Calculated properties

compound; space group; functional; atomic volume [Å³/atom]; experiment
monoclinic CdCu₂S₂Se₂Sn; C2; r2SCAN meta-GGA; 22.8; -
tetragonal rubidium tetrafluoroaluminate; P4/mbm; r2SCAN meta-GGA; 13.7; volume 13.84 Å³/atom (diffraction)
orthorhombic AgInSSe; I2₁2₁2₁; r2SCAN+rVV10; 25.8; -
orthorhombic Cs₂P₂Si; Ibam; r2SCAN+rVV10; 32.4; volume 32.66 Å³/atom (diffraction)
hexagonal AuEuP; P6₃/mmc; r2SCAN meta-GGA; 22.0; volume 22.17 Å³/atom (diffraction)
orthorhombic F₅OTi₂; Imm2; r2SCAN+U; 14.1; -
NiMnO2F2; P2/c; r2SCAN+U; 10.1; -
rhombohedral Ga₂MgS₂Se₂; R3̄m; r2SCAN+rVV10; 22.5; -
orthorhombic zirconium sulfate; Pnma; r2SCAN meta-GGA; 11.8; volume 11.60 Å³/atom (diffraction)
monoclinic In₃S₆Sb; P2₁/m; r2SCAN+rVV10; 23.0; -
monoclinic F₈SbY; P2₁/m; r2SCAN meta-GGA; 13.5; -
monoclinic vanadyl arsenate; P2₁/c; r2SCAN+rVV10; 11.7; volume 11.92 Å³/atom (298 K, diffraction)
triclinic MgNb₄O₁₀; P1; r2SCAN meta-GGA; 11.8; -
rhombohedral H₆Li₄Ru; R3̄c; r2SCAN meta-GGA; 8.5; -
Cu2ZnSnSe3S; Cm; r2SCAN meta-GGA; 22.2; -
monoclinic ordered SnSe₀.₅S₀.₅; P2₁/m; r2SCAN+rVV10; 25.9; -
rhombohedral B₂CoO₆Sn; R3̄; r2SCAN+U; 9.7; -
D022 tantalum trialuminide; -; r2SCAN meta-GGA; 15.6; volume 15.75 Å³/atom (293 K, diffraction)
tetragonal ordered SrTe₀.₂Se₀.₈; I4/m; r2SCAN+rVV10; 31.7; -
monoclinic F₇ScSr₂; P2₁/c; r2SCAN meta-GGA; 13.6; -
tetragonal AgCuGaInTe₄; I4̄; r2SCAN+rVV10; 30.0; -
sillimanite (Al₂O₅Si); -; r2SCAN meta-GGA; 10.4; volume 10.38 Å³/atom (298 K, diffraction)
orthorhombic BiO₉V₃; C222₁; r2SCAN meta-GGA; 15.3; -
K2NbBr4Cl2; C2/m; r2SCAN+rVV10; 29.3; -